Compound & Functional & Cell volume per atom [Å³ per atom] & lab value \\
\hline
thorite (thorium silicate) & LAK & 13.7 & volume = 13.43 Å³/atom (diffraction) \\